Computed values

B₂NAs in P-4m2, -2% biaxial strain in the (001) plane; r²SCAN; lattice strain perpendicular to the (001) planes 0.851 %
Hf₃VN₄ in Pm-3m; LDA (VWN) (remark: not the ground state); density of states within about 0.2 eV of the Fermi energy 0.517 states/eV per atom; electron spin polarization in an energy window around EF 28.05 %; maximum spin magnetic moment on a single atom 1.174 Bohr magnetons
Ti₂NbCN₂ in I4/mmm; PET-OMat-S (machine-learned potential); frequency of the lowest Γ-point optical mode (negative values denote imaginary frequencies) 158.0 1/cm
rock-salt ZrC in Fm-3m; LDA+SOC; calculated energy gap 0.00 eV
half-Heusler MgNiBi in F-43m; GGA-PBEsol; mass density 8.219 g/cm3; average distance from each atom to its closest neighbor 2.676 Å; cell length a 6.179 Å; average Bi-site bond length (4 nearest neighbors) 2.676 Å [observed: a = 6.162 Å (MgAgAs type)]
ε-ZrH₂ in I4/mmm, -3.6% uniaxial strain along [100], other dimensions held; r²SCAN; electron-phonon resistivity at 300 K 16.7 micro-ohm cm
WMoIrPt in Pmm2; rVV10; formation energy -0.29 eV atom⁻¹
ScGaN2 in P3m1, at 15 GPa; GGA-PBEsol; frequency of the lowest Γ-point optical mode (negative values denote imaginary frequencies) 159.7 1/cm
InAl₂NAs₂ in I-4m2, +1% biaxial strain in the (001) plane; HSE; calculated energy gap 0.48 eV
ordered Mg₀.₅Zn₀.₅Se in P3m1, -0.5% biaxial strain in the (0001) plane; GGA-PBEsol; volume 24.0 Å³/atom
Al₃P₂As in P3m1; GGA-PBEsol; frequency of the lowest Γ-point optical mode (negative values denote imaginary frequencies) 74.98 1/cm; lattice thermal conductivity (κxx + κyy + κzz)/3 at 300 K 46.18 W/(m K); κL perpendicular to c at 300 K 52.57 W/(m K); c-axis lattice thermal conductivity at 300 K 33.40 W/(m K); mean κ_lat of the monoisotopic crystal at T = 300 K 46.18 W/(m K)
Li₂RhAl in F-43m; GGA-PBEsol; mass density 4.560 g/cm3; average distance from each atom to its closest neighbor 2.571 Å; cell length a 5.938 Å; average Rh-site bond length (8 nearest neighbors) 2.571 Å [observed: a = 6.011 Å (diffraction)]